DFT results

compound	space group	case	theory	volume [Å³/atom]	measured
GaAl3P2Bi2	#160	-	r2SCAN+SOC	26	-
molybdenum diphosphide	#36	-	LDA	14	-
Be3CdTe4	#8	-	PBEsol	25	-
Nb2W3Mo4	#164	-	HSE06	16	-
Nb3Te2	#139	-2% biaxial strain in the (001) plane	rVV10	23	-
InGa3P2Sb2	#115	-1% biaxial strain in the (001) plane	PET-MAD-S 1.6 (machine-learned potential)	26	-
ScZn3GaO6	#160	-	PET-MAD-S 1.6+D3(BJ) (machine-learned potential)	11	-
magnesium monoxide	-	+3.6% biaxial strain in the (110) plane	BEEF-vdW	10	unstrained MgO (Fm-3m): volume 9.33 Å³/atom (diffraction)